Simulation summary

PW91 run on Pd2EuGe2 (P4/nmm) finished: largest spin moment on one atom = 6.668 μB
PBE run on Ni, nonmagnetic calculation finished: volume = 10.8 Å³ per atom [experiment: Ni (Fm-3m): volume 10.94 Å³/atom (diffraction)]